crystal, space group, case, functional, remark, calculated smallest direct gap [eV], experimental value
ScInF6, R-3, "(10-10) surface, 4.9 Å film", PBEsol, "doubtful: the cells may differ in a second way, such as a distortion that only some of them made, so their differences needn't come from the stated change", 4.491, -
2H-zinc selenide(10-10) surface, -, 3.5-Å-thick slab, LDA, -, 2.502, "bulk ZnSe (wurtzite, P63mc): band gap = 2.8 eV"
GaAlN2, P3m1, "(11-20) surface, 4.8 Å film", LDA, -, 1.514, -
ZrSnS4, P2/m, "two-dimensional (2D) nanosheet, 1 ML", HSE06, -, 1.797, -
SrAl2Si2(11-20) surface, P-3m1, 8.4-Å-thick slab, PBE, -, 0.798, -
Ge2SeTe, Cm, "(010) surface, 10.1 Å film", HSE06@PBE, -, 1.386, -
antimony trisulfide, R-3m, "two-dimensional (2D) nanosheet, thickness of 3 layers", HSEsol, -, 0.669, "bulk Sb2S3 (Pnma): smallest direct gap = 1.72 eV (single crystal, optical absorption)"
ZrO2, P42/nmc, -, PBE, -, 4.169, "ZrO2 (tetragonal, P42/nmc): smallest direct gap = 5.87 eV (film, nanostructure, 5 nm layers in Al2O3 nanolaminate, Al2O3 absorption subtracted, optical transmission and reflection)"
BiSbSe3, Cm, "two-dimensional (2D) nanosheet, 1 ML", HSE06@PBE, -, 1.629, -
silica, -, "(110)-oriented film, approximately 9 Å thick", PBEsol, -, 3.437, -
HgZnSeTe(11-20) surface, R3m, 6.5-Å-thick slab, PBE+D3, -, 1.014, -
HgTe, F-43m, "(110) surface, 9.4 Å film", HSEsol, -, 1.137, "bulk HgTe (F-43m): band gap = 0 eV (a semimetal, at an unstated temperature)"
TiO2, -, "(110) film, about 10 Å thick", HSE03, -, 2.647, -
zinc-blende AlAs, F-43m, "(110) surface, 10.0 Å film", PBE+D3, -, 1.278, "bulk AlAs (zincblende, F-43m): smallest direct gap = 3.0 eV"
WMoS3Se, Cm, "two-dimensional (2D) nanosheet, 1 ML", GLLB-SC, -, 2.226, -
germanium-IV(110) surface, -, "film thickness: 4.9 Å, termination: H", PBE, -, 1.585, -
Mg2AsI(11-20) surface, R3m, 6.6-Å-thick slab, PBE+D3(BJ), -, 1.476, -
cubic Ag2O, Pn-3m, "(111) surface, 13.6 Å film", HSE06+D3(BJ), -, 1.376, bulk Ag2O (Pn-3m): band gap = 1.4 eV
SnSi5, Imm2, -, LDA, -, 0.515, -
SnGeSe4, C2/m, "two-dimensional (2D) nanosheet, 1 ML", PBE, -, 0.390, -
tetragonal silicon disulfide, I-42d, -, LDA, -, 2.710, -
SrSiN2(010) surface, P2_1/c, 10.9-Å-thick slab, PBEsol, -, 2.179, "bulk SrSiN2 (P21/c): band gap = 4.2 eV (powder, diffuse reflectance)"
In2Ga3PAs4, I-4m2, -, PBE+D3(BJ), -, 0.197, -
rock-salt cesium chloride(001) surface, Fm-3m, 10.3-Å-thick slab, HSE06, -, 5.848, bulk CsCl (Pm-3m): band gap = 8.3 eV